Simulation summary

According to DFT-PBE, tetragonal LiScHf₂Ge₂ (P-4m2, No. 115) has a net magnetization of 0.00 μ_B/atom. At the r2SCAN+rVV10 level, hexagonal GdBrCl (P6₃mc, No. 186) shows an energy of exfoliation of 13.3 meV/Å^2 and an exfoliation energy without dispersion correction of 2.1 meV/Å^2. According to HSE06 with PBE spin-orbit shift and PBE potential alignment, InP on GaIn3As4 at −1.2% strain, cation first (remark: positive if it keeps its carrier in the second material) has a valence band offset (VBO) of 0.399 eV and a conduction-band discontinuity ΔEC of 0.485 eV. According to DFT (r2SCAN), trigonal Pt₃B (P-31m, No. 162) has a formation energy per atom of -0.17 eV atom⁻¹. According to r2SCAN+rVV10, cubic perovskite CsCdBr3 (Pm-3m) has a density of 4.86 g cm⁻³, a decomposition energy (negative if stable) of 18 meV per atom and a cohesive energy Ec of 2.79 eV atom⁻¹. In the lab, CsCdBr3 (hexagonal, P63/mmc) shows a density of 4.77 g/cm³. At the r2SCAN+D4 level, ZnMoO4 (P2/c) shows a V/N of 10.8 Å³ per atom. In the lab, ZnMoO4 (P-1) shows a volume of 14.27 Å³/atom (diffraction). According to DFT (r2SCAN), orthorhombic MgCuGa (Cmcm, No. 63) has a formation energy per atom of -0.23 eV atom⁻¹. According to DFT (LDA), PdBi2 (I4/mmm) (compare: structure) has a V0 (LDA) of 23.50 Å³ per atom and a LDA formation energy of -0.222 eV atom⁻¹. As measured, it has a volume of 24.46 Å³/atom (diffraction). At the DFT (r2SCAN) level, Si2(CN2)N2 (Aea2) shows a V/N of 13.1 Å³ per atom. According to r2SCAN+rVV10, tetragonal BaNi₂Ge₂ (I4/mmm, No. 139) has a density of 6.66 g cm⁻³, a cohesive energy Ec of 4.53 eV atom⁻¹ and a total density of states (TDOS) at EF of 0.533 per eV per atom. According to r2SCAN, GaP with 25% AlP, doped with 10^19 cm⁻³ Be, grown at 1000 °C with anion share 0.4 has a log₁₀(p/cm⁻³) of 19.00, an acceptor level above the valence band maximum of 0.0499 eV, a compensating charge density (log10 of the value in cm⁻³) of 13.74 and a thermodynamic supersaturation of -0.516 eV. According to r2SCAN+rVV10, ZrCl (R-3m) has a V/N of 22.6 Å³ per atom. In experiments on ZrCl (R-3m), the volume is 22.37 Å³/atom (diffraction). According to r2SCAN+rVV10, monoclinic Zn₂Al₂S₅ (C2, No. 5) has a density of 3.13 g cm⁻³, a decomposition energy (negative if stable) of 39 meV per atom and a cohesive energy Ec of 4.04 eV atom⁻¹. According to DFT (r2SCAN), trigonal Zr₃Pt₂P₄ (P-3m1, No. 164) has a density of 8.15 g cm⁻³, a cohesive energy Ec of 5.81 eV atom⁻¹ and a total density of states (TDOS) at EF of 0.418 per eV per atom. At the PBE0 level, TmBO3 (Cmcm) (remark: 4f levels left out) shows a DFT-PBE0 energy gap Eg of 8.18 eV. At the r2SCAN+rVV10 level, NiPtO4 (P2/m) shows a density of 8.32 g cm⁻³ and a cohesive energy Ec of 4.47 eV atom⁻¹. According to vdW-DF-cx, Cs2SnO2 (P21/m) has a V/N of 27.8 Å³ per atom. At the DFT (r2SCAN) level, orthorhombic SrRuIr₂B₂ (Cmmm, No. 65) (treated as non-magnetic) shows a density of 12.08 g cm⁻³, a cohesive energy Ec of 6.26 eV atom⁻¹ and a total density of states (TDOS) at EF of 0.41 per eV per atom. At the DFT-PBE level, Ag Σ5(310) with Ca shows a grain boundary formation energy of -0.124 J m⁻², an ideal work of adhesion of 1.65 J m⁻², a solute segregation energy ΔE_seg of -1.10 eV per solute and a segregation energy of the most weakly bound segregant of -1.10 eV. According to DFT (r2SCAN), hexagonal AcCuGe (P6₃/mmc, No. 194) has a density of 8.38 g cm⁻³, a cohesive energy Ec of 4.44 eV atom⁻¹ and a total density of states (TDOS) at EF of 0.193 per eV per atom. At the G0W0 with spin-orbit coupling level, rhombohedral ordered Ba₀.₅Sr₀.₅Te (R-3m, No. 166) shows a calculated electronic band gap of 2.82 eV. At the DFT (r2SCAN) level, the (001) face of tetragonal LaReSi (P4/nmm, No. 129) shows a surface formation energy of 0.51 J m⁻². At the r2SCAN+rVV10 level, tetragonal Ce₃Ni₂B₂N₃ (I4/mmm, No. 139) shows a V/N of 12.8 Å³ per atom. In experiments on it, the volume is 13.01 Å³/atom (diffraction). According to r2SCAN+rVV10, rhombohedral Ga₂PTe (R3m, No. 160) has a calculated minimum direct band gap of 1.65 eV. At the DFT (r2SCAN) level, trigonal Co₂CuGe (P-3m1, No. 164) shows a formation energy per atom of 0.05 eV atom⁻¹. At the DFT (r2SCAN) level, tetragonal ErCr₄Ga₄Al₄ (I4/mmm, No. 139) shows a formation energy per atom of -0.29 eV atom⁻¹. At the DFT (r2SCAN) level, the (201) surface of Sr2Pd6Sb (C2/m) shows a surface formation energy of 1.03 J m⁻². According to r2SCAN, with faces that PET-OMat relaxed and DFT didn't, tetragonal NpSbO (P4/nmm, No. 129) (face: (0 0 1)) has an E_form (5 nm NP, MLFF-only slab relaxation) of -2.097 eV atom⁻¹. At the hybrid DFT (HSE06) level, ⅔ F + ⅓ CN on Si(111) at +2% strain shows an ionisation energy of 8.02 eV. According to band alignment in G0W0 (on r2SCAN's bands), the (102) face of tetragonal AgZn₂InS₄ (I-4, No. 82) has a quasiparticle ionisation energy (IE) from G_0W_0 of 7.01 eV and a G0W0 electron affinity of the most stable surface of 4.74 eV. At the r2SCAN+rVV10 level, the (01-12) face of delafossite YCuO₂ (R-3m, No. 166) shows an ionization potential (IP) of 4.61 eV. According to DFT (r2SCAN), orthorhombic La₄NiBe (Amm2, No. 38) has a density of 5.95 g cm⁻³, a cohesive energy Ec of 4.07 eV atom⁻¹ and a total density of states (TDOS) at EF of 0.92 per eV per atom.